Simulation summary

crystal, symmetry, case, experiment, method, remark, result
Pd3PtGe2Ga2, Pm, on the lattice of Pd3PtGe2Si2, -, vdW-DF, -, electronic DOS g(EF) 0.307 states/eV per atom
tetragonal Hf2CaPbO6, I-42m, -, -, r2SCAN, doubtful, average electron effective mass 0.45 m_e
B1 MgS, -, under 2.5 GPa pressure, MgS (Fm-3m) at ambient pressure: volume = 17.61 Å³/atom (diffraction), r2SCAN+D3(BJ)-ATM, -, mean atomic volume 16.9 Å^3/atom
cubic WSiO4, F-43m, under 1.5 GPa pressure, -, r2SCAN, -, density of states within about 0.2 eV of the Fermi energy 0.850 states/eV per atom
hexagonal Pt2SrCaO6, P-6m2, -, -, PBEsol, without LO-TO splitting, maximum zone-center phonon frequency (no LO-TO splitting) 639 cm⁻¹
monoclinic Al2YInN4, Pm, -, -, mBJ, -, average electron effective mass 0.29 m_e
Ga2YBN4, P3m1, -, -, optB88-vdW, -, average electron effective mass 0.53 m_e
tetragonal Zn2Na2CSe, P4mm, +2.4% uniaxial deformation along [001], -, PET-OMat-S (machine-learned potential), -, strain energy Es 1.034 meV atom⁻¹; uniaxial tensile stress (negative in compression) 0.867 GPa
orthorhombic ReW3, Immm, -, "W0.75Re0.25 (alloy, A2 (bcc), Im-3m): Debye temperature = 351 K (calorimetric, low-temperature limit)", EAM (force field), -, polycrystalline shear modulus in the Voigt-Reuss-Hill approximation 171.5 GPa; Hill Young's modulus EH 444.9 GPa; isotropic Poisson ratio (VRH) 0.297; vL (polycrystal) 5.421 km s⁻¹; transverse elastic wave velocity in the polycrystal 2.912 km s⁻¹; elastic-constant Debye temperature TD 391.2 K
monoclinic GeSi4, C2/m, +3% uniaxial deformation along [010], -, PBE, -, unit-cell edge length a 12.90 Å; unit cell dimension b 4.025 Å; c-axis lattice parameter 9.510 Å; density ρ 2.873 g/cm3; average nearest-neighbor distance ⟨dNN⟩ 2.379 Å; shortest Si nearest-neighbour distance 2.367 Å
rhombohedral Sn3SiO8, R-3, +3% (10-10) biaxial strain, -, PBE, doubtful, strain energy Es 20.42 meV atom⁻¹
cubic RuLa2SbO6, Fm-3m, -, -, WC, -, theoretical energy band gap 0.00 eV
wurtzite CdS, P63mc, +3% uniaxial strain along [11-20], "CdS (F-43m): highest zone-centre phonon = 246 cm⁻¹ (film, 4.1 nm, 100 K, in situ resonant Raman)", Stillinger-Weber (force field), without LO-TO splitting, maximum zone-center phonon frequency (no LO-TO splitting) 379 cm⁻¹
cubic Cu2S, Pn-3m, -, "Cu2S (γ (chalcocite), P21/c): smallest direct gap = 1.7 eV (film, 300 K, transmission and reflection)", r2SCAN+D4, -, theoretical minimum direct energy gap 1.687 eV
tetragonal Ga4InP5, I-4, -, -, GFN1-xTB (tight binding), -, C44 47.02 GPa; isotropic Poisson ratio (VRH) 0.281; empirically predicted hardness HV 5.576 GPa; vL (polycrystal) 5.526 km s⁻¹; transverse elastic wave velocity in the polycrystal 3.050 km s⁻¹; elastic-constant Debye temperature TD 356.1 K
orthorhombic AlGa3As4, Amm2, -1.5% uniaxial deformation along [001], -, PBE, -, average electron effective mass 0.03 m_e
matlockite-type SrFBr, P4/nmm, -1% uniaxial deformation along [110], -, HSE06, -, theoretical energy band gap 6.30 eV
orthorhombic CrVW2N4, Pmm2, -, -, PBE, -, density of states within about 0.4 eV of the Fermi energy 0.551 states/eV per atom
tetragonal TiSi3O8, P-4m2, +2% uniaxial deformation along [001], -, PBEsol+D3(BJ)-ATM, -, average electron effective mass 3.35 m_e
monoclinic NiCo2Pd, P21/m, -1% (100) biaxial strain, -, PBEsol, -, unit-cell edge length a 5.137 Å; unit cell dimension b 2.543 Å; c-axis lattice parameter 6.992 Å; density ρ 10.29 g/cm3; average nearest-neighbor distance ⟨dNN⟩ 2.437 Å; shortest Ni nearest-neighbour distance 2.455 Å
MoReSe3S, -, "sheet, +2.4% uniaxial strain along a shortest lattice vector", -, MS2, -, theoretical energy band gap 0.00 eV
rhombohedral In8P7As, R3, -1.2% uniaxial deformation along [0001], -, PBE+D3, -, mean atomic volume 24.0 Å^3/atom
rhombohedral CdPbI4, R-3m, -, -, r2SCAN+rVV10, -, bulk modulus B 16 GPa
BaSrHf2O6, P4/mmm, +2.25% shear strain between [001] and [110], -, r2SCAN, -, strain energy Es 2.105 meV atom⁻¹; τ 2.120 GPa